First-principles data

r²SCAN+rVV10 run on pristine Ru(0001), C atom (in C8H10ORu; bonded to 3 H and C) of reacted RuCpEt(CO)2 (split into C8H10ORu (on Ru) and CO (on Ru)), coverage 0.99 per nm² (remark: other products may be lower) finished: length of the shortest carbon–hydrogen bond = 1.09 Å, largest bonded C–H distance = 1.10 Å, d(C–C) = 1.52 Å, z coordinate relative to the highest non-hydrogen atom of the slab without adsorbate = 3.8 Å
DFT-r2SCAN run on a-InGaZnO4 (low density, 5.24 g/cc), Ga atom (bonded to 4 O; 3.96 Å from the defect) at interstitial H (charge -1; as H on metal; nearest metals In at 1.7 Å, Ga at 2.7 Å, Zn at 3.0 Å, Zn at 3.3 Å and Ga at 3.5 Å) (remark: not checked against measurements; a learned potential made the glass; usually not the lowest form at this charge; without the cell's charged background, about 0.2 eV higher per unit of positive charge; with the core hole its sign may differ) finished: initial-state contribution to the Ga 1s binding energy shift from the average over Ga atoms in the defect-free film = 0.32 eV, initial-state Ga 1s core-level binding energy shift relative to the same atom in the defect-free structure = 0.12 eV
transition-state theory on rev-vdW-DF2//r²SCAN+rVV10 run on amorphous Si3N4 with 4.3 NH2 and 4.3 NH per nm², reaction [CH3O3S]* + Mo(CO)6 → [CH3O3S]Mo(CO)5* + CO at a full inhibitor layer of methanesulfonic acid (bound by MeSO3H + NH2* → CH3SO3* + NH3; 3.4 per nm²), 1.16 nm² cell, gas at 10 Pa (remark: not checked against measurements; its edge-sharing tetrahedra may be unusually reactive; one patch of a glass that a learned potential made; the slab has a lower form; with estimated vibrations) finished: log10 of the net rate per site in s⁻¹ at 150 °C, ignoring competing reactions = -10.4, log10 of the net rate per site in s⁻¹ at 250 °C, ignoring competing reactions = -8.3, log10 of the net rate per site in s⁻¹ at 350 °C, ignoring competing reactions = -6.9
ωB97M-V/C-PCM//B3LYP-D4 run on the aqueous reaction HF + GeH(OH)(GeH3)2 → GeH4 + GeHF(OH)(GeH3), undissociated molecules at 1 mol/L in pure water, no explicit solvent (remark: checked against only a few measurements) finished: reaction Gibbs energy ΔrG at 25 °C = -47.0 kJ mol⁻¹
DFT-r2SCAN run on ZrSi2-type hafnium disilicide finished: length of lattice vector a = 3.6561 Å, b-axis lattice constant = 14.5896 Å, c lattice constant = 3.6414 Å; vs experimental value: a = 3.677, b = 14.55, c = 3.649 Å (X-ray diffraction, on the paper's own axes)
r²SCAN+rVV10 run on dried a-SiO2 slab with a free OH coverage of 1.4 nm⁻² and strained Si exposed at the surface, surface Si atom (bonded to 4 O, and to O of the adsorbate; 1.5 Å below the adsorbate-free surface's top heavy atom) beside intact adsorbed EtCOOH, coverage 0.69 per nm² (remark: one small patch, and a learned potential made the glass; the surface is metastable, as it has a lower form; at best metastable, as a reacted form is lower) finished: length of the shortest silicon–oxygen bond = 1.69 Å, largest bonded Si–O distance = 1.84 Å, distance from surface Si to the bonded O atom of the adsorbate = 1.76 Å
r²SCAN+rVV10 run on HNEt2 adsorbed on hydroxylated α-Al2O3(0001), with 15.3 bridging OH per nm², coverage 0.73 per nm², intact finished: Q_Bader(adsorbate), net = 0.03 e, change in vacuum level on adsorption = -0.18 eV
DFT-PBEsol run on ZrO2:Ba (Pca2₁, 3.12% cation-site substitution, 1.56% of O sites vacant for charge balance), clamped to the polar phase's (001) plane at +1% biaxial strain, in its own lowest orientation, one quasi-random Zr31BaO63 cell (remark: not checked against measurements) finished: min(apc, bpc, cpc) = 5.031 Å, second-longest pseudocubic lattice parameter = 5.103 Å, longest pseudocubic lattice parameter = 5.329 Å
HSE06-D3(BJ) on r²SCAN+rVV10 geometries run on an antiparallel bilayer of SnS2 on GaSe in AbbA AcB stacking, sites lettered from the bottom, anions in capitals, strained to a common lattice (remark: not checked against measurements) finished: out-of-plane potential difference (top minus bottom, in vacuum) = 4.4 mV
DFT-PBEsol run on otherwise H-terminated Si(001)-2×1, band of the bend of GeH bonded to Ge and two Si (2 modes per cell) at the reacting site after the step GeH4(g) → GeH3* + H* (at the two atoms of one dimer (bare Ge and bare Ge)), 2.4 nm² cell (remark: not checked against measurements; the product may have lower forms; rough, from few k-points) finished: infrared intensity per cell, sum of the two in-plane polarizations = 640 km/mol
optB88-vdW//rev-vdW-DF2 run on SiI2OCH3* → CH3O* + SiI2* on Si-terminated NbSi2(10-12) (remark: the same calculation in rev-vdW-DF2 missed its lab check) finished: activation energy from the adsorbed reactant = 0.26 eV
r²SCAN ΔSCF run on Ti3AlC(001)/m-HfO2(001)/Ti3AlC(001) MIM structure, Hf atom (bonded to 5 O at 2.02 to 2.33 Å and 1 Al at 2.99 Å; 2.6 Å into the monoclinic HfO2(001) from the electrode's outer plane) in a stack (remark: atoms' shifts narrowly missed their lab check; one small model of the interface; the stack's own moments are left out; a final state screened by an electron from the metal, up to 1 eV under the poorly screened one; the oxide's binding energies are probably too high) finished: Hf 4f chemical shift with respect to HfF4 vapour (solid's binding energy from the Fermi level, vapour's from the vacuum level) = -8.81 eV
transition-state theory on rev-vdW-DF2//r²SCAN+rVV10 run on bare Cu(111) surface, bis(ethylcyclopentadienyl)ruthenium adsorbed on a full inhibitor layer of methanethiol (bound by MeSH → CH3S* + ½ H2; 6.1 per nm²), 1.48 nm² cell (remark: not checked against measurements; with estimated vibrations) finished: Arrhenius parameter Ea of molecular desorption at 250 °C = 0.59 eV, log10 of the molecular desorption rate constant in s⁻¹ at 150 °C = 11.2, log10 of the molecular desorption rate constant in s⁻¹ at 250 °C = 12.6
DFT-HSE06 run on cubic AuBe5 (space group #216), r2SCAN structure finished: mean Fermi velocity vF = 10.2 ×10⁵ m/s
detailed balance with unit sticking on r²SCAN+rVV10//rev-vdW-DF2 run on CpH adsorbed on Mo/Si-terminated tetragonal MoSi2(110) (remark: the same calculation in rev-vdW-DF2 missed its lab check on binding energies) finished: common logarithm of the desorption rate coefficient k_des in s⁻¹ at 200 °C = -1.4, common logarithm of the desorption rate coefficient k_des in s⁻¹ at 300 °C = 2.1, common logarithm of the desorption rate coefficient k_des in s⁻¹ at 400 °C = 4.5
DD-PBE0 on HSE06 geometries run on 4H-SiC (space group P63mc), interstitial C, 4H polytype, charge 0, spin 1, about Cs symmetry, nucleus: Si with 4 C at 1.85 to 1.89 Å, 5.33 Å from the atom with the most spin, mean of 4 alike (remark: the isotropic part lacks core polarization) finished: isotropic ²⁹Si hyperfine parameter A_iso = -14.9 MHz, ²⁹Si anisotropic hyperfine parameter b (with A∥ = a + 2b) = -0.93 MHz
HSE06 on r²SCAN geometries run on amorphous In-Ga-Zn oxide (In:Ga:Zn = 10:1:1), O atom (bonded to 3 In at 2.01 to 2.10 Å), defect-free, quenched sample 2 (remark: such values missed their lab check; a learned potential made the glass) finished: electric quadrupole coupling constant C_Q of the O-17 nucleus = 5.38 MHz
ωB97M-V//ωB97X-D3(BJ) run on loss of NH2⁺ from gaseous Rh(NH2)3⁺ to leave neutral Rh(NH2)2 (remark: not checked against measurements) finished: ΔE of dissociation at 0 K = 5.85 eV
r²SCAN ΔSCF on HSE06 geometries run on SiO2 on Si(001) under 1.5% biaxial tension, Si atom (bonded to 3 O at 1.64 to 1.65 Å and 1 Si at 2.42 Å; 1.5 Å from the defect's centre; 1.3 Å into the amorphous SiO2 from the interface) at an O vacancy (charge 0; 2.6 Å into the amorphous SiO2 from the interface) in a stack (remark: atoms' shifts narrowly missed their lab check; one small model of the interface; the frozen core made Si's shifts 12% too large in test molecules; includes this model's interface dipole) finished: binding-energy shift of the Si 2p photoemission line from its mean position in the defect-free Si interior = 3.17 eV
DFT-PBEsol run on a 5-atom Cu cluster on a free monolayer of MoS2, with one top S in 16 missing, lowest form found, unreacted with the surface (remark: the same calculation in r2SCAN+rVV10 missed its lab check; each separated part has a vacancy of its own) finished: Eb/n relative to isolated adatoms (positive = attractive) = -0.28 eV, energy to remove one atom from the cluster as an isolated adatom = -0.62 eV, E_frag (3 + 2 atoms, fragments adsorbed) = 0.13 eV
ωB97M-V//ωB97X-D3(BJ) run on the gas-phase dissociation SiHF2Cl⁻ → SiF2Cl + H⁻ (remark: not checked against measurements; the ion is at best metastable) finished: ΔE of dissociation at 0 K = 3.20 eV
rev-vdW-DF2 run on CH2CHCCH* dissociation to CH2CHCC* + H* at the (110) surface of molybdenum (remark: this method missed its lab check) finished: activation energy from the adsorbed reactant = 1.12 eV, transition-state energy referenced to the vapor-phase reactant = -3.78 eV
r²SCAN+rVV10//rev-vdW-DF2 run on AlClF(ads) on IrAl(110) with Al/Ir termination (remark: the same calculation in rev-vdW-DF2 missed its lab check) finished: reaction energy to form it from solid aluminum and gaseous HCl, HF and H2 = -4.68 eV
ωB97M-V//ωB97X-D3(BJ) run on gas-phase dissociative ionization e⁻ + EtSH → CH2CH2SH + H⁺ + 2 e⁻, parent molecule: ethanethiol (remark: not checked against measurements) finished: thermochemical threshold at 0 K = 17.71 eV